## Ir1 Mn3 Mo3 Pd1 (Pm)
LDA results
V/N: 13.1 Å3/atom

## Ag1 Bi1 O12 V4 (P-1), +1.5% uniaxial strain along [010]
PBE results
V/N: 15.7 Å3/atom

## Fe2 O6 Sr1 Zr1 (P4/mmm)
r2SCAN results
remark: doubtful: it includes the strain energy of another functional's geometry
formation energy: -2.21 eV per atom

## zinc indium selenide (ZnIn2Se4) (Aem2), +1.2% biaxial strain in the (001) plane
PBEsol results
a: 8.131 Å
unit cell dimension b: 8.139 Å
unit-cell parameter c: 11.34 Å
volumetric mass density: 5.409 g/cm³
mean nearest-neighbor separation: 2.524 Å
shortest Se nearest-neighbour distance: 2.452 Å
experimental value: unstrained ZnIn2Se4 (tetragonal): density 5.443 g/cm³ (calculated from X-ray cell)

## Si2SnGe (P31m), -1% biaxial strain in the (0001) plane
GFN1-xTB (tight binding) results
strain energy per atom: 2.296 meV/atom
mean biaxial stress (tension positive): -1.430 GPa

## AlB3N4 (P-4m2), +3% biaxial strain in the (110) plane, other dimensions held
r2SCAN results
me*: 0.46 m_0

## Hf2 In1 Li1 O6 (R3), -2% uniaxial strain along [0001]
PBE0@PBE results
calculated direct band gap: 6.678 eV

## C1 N2 Nb2 W1 (Immm)
PBE results
N(E) within ~0.2 eV of EF: 0.498 states/eV per atom

## CaF2-type cobalt disilicide, +1.5% biaxial strain in the (001) plane
PBEsol results
remark: doubtful
mean biaxial stress (tension positive): 3.222 GPa

## Au1 In1 Pd1 Pt1 (Pmm2), +0.5% biaxial strain in the (001) plane
PET-OMat-S (machine-learned potential) results
V/N: 17.3 Å3/atom

## Cd1 O2 Sn1 (P4/nmm), at 1 GPa
rev-vdW-DF2 results
a: 4.038 Å
unit-cell parameter c: 7.845 Å
volumetric mass density: 6.831 g/cm³
mean nearest-neighbor separation: 2.238 Å
shortest Sn nearest-neighbour distance: 2.289 Å
first-shell Sn bond distance (max.): 2.289 Å

## cadmium oxide (CdO) (Fm-3m), at 12 GPa
PBE results
remark: doubtful
N(E) within ~0.2 eV of EF: 0.035 states/eV per atom

## B11 TiAg (P4/nmm), +1.6% biaxial strain in the (110) plane, other dimensions held
PBEsol results
calculated energy gap: 0.00 eV

## Nb1 Ru3 Ta1 Ti1 (Pmm2), at 4 GPa
SevenNet-l3i5 (machine-learned potential) results
V/N: 15.5 Å3/atom

## Fe3NiSi (P213), +3.6% biaxial strain in the (001) plane
SevenNet-l3i5 (machine-learned potential) results
V/N: 11.7 Å3/atom

## ordered ZrS1.5Se0.5 (P3m1)
r2SCAN results
calculated direct band gap: 1.330 eV

## Al1 Cr4 Cu1 S8 (F-43m)
CHGNet 0.3.0 (machine-learned potential) results
lowest zone-centre optic mode frequency (negative when imaginary): 97.27 cm^-1

## B4 Co1 Fe3 (Pm), -3.6% uniaxial strain along [010], other dimensions held
SevenNet-l3i5 (machine-learned potential) results
strain energy per atom: 12.33 meV/atom
uniaxial stress (tension positive): -13.98 GPa

## MnNbP2 (P-3m1), at 3 GPa
AM05 results
V/N: 13.5 Å3/atom

## K1 La1 O6 Zr2 (I-42m), -2.4% biaxial strain in the (001) plane
PBEsol results
me*: 1.10 m_0

## H2 Mn1 O2, sheet, -1% biaxial strain in its plane
r2SCAN results
remark: without LO-TO splitting
highest Γ-point phonon frequency: 3843 cm^-1

## ordered MoSe0.5Te1.5, sheet, -0.5% uniaxial strain along a shortest lattice vector
HSE06 results
calculated direct band gap: 1.662 eV

## lanthanum niobate (LaNbO4) (P-4m2), at 6 GPa
SevenNet-l3i5 (machine-learned potential) results
remark: doubtful
V/N: 11.1 Å3/atom
experimental value: LaNbO4 (C2/c) at ambient pressure: volume 13.95 Å³/atom (diffraction)

## Sc2InN3 (Immm)
r2SCAN results
remark: doubtful: it includes the strain energy of another functional's geometry
formation energy: -1.43 eV per atom

## gallium selenide (GaSe), sheet, -0.8% biaxial strain in its plane
PBE results
VBM depth below vacuum: 5.80 eV

## vacancy-ordered double perovskite potassium hexabromoplatinate(IV)
PBEsol results
remark: doubtful
harmonic mean of the directional hole effective masses: 0.982 m_0

## antimony trisulfide (Sb2S3), sheet, +1.6% uniaxial strain along a shortest lattice vector
PBE+D4 results
VBM depth below vacuum: 5.76 eV

## La1 Pd5 (P6/mmm), on the lattice of LaNi5
PBE results
N(E) within ~0.2 eV of EF: 0.601 states/eV per atom

## Sr2AlTaO6 (P4/mmm), -2% biaxial strain in the (001) plane
PET-MAD-S 1.6 (machine-learned potential) results
strain energy per atom: 12.09 meV/atom
mean biaxial stress (tension positive): -8.420 GPa

## Al2ScN3 (P3m1), +3% uniaxial strain along [1-100]
PET-MAD-S 1.6 (machine-learned potential) results
strain energy per atom: 7.345 meV/atom
uniaxial stress (tension positive): 6.753 GPa

## In2Ga2SeTe3 (Fmm2), -1.2% biaxial strain in the (001) plane
PET-OMAD-S (machine-learned potential) results
strain energy per atom: 1.668 meV/atom
mean biaxial stress (tension positive): -0.826 GPa

## δ3-molybdenum mononitride
PET-OMAD-S (machine-learned potential) results
formation energy: -0.63 eV per atom
experimental value: MoN (phase not stated): formation enthalpy -0.363 eV/atom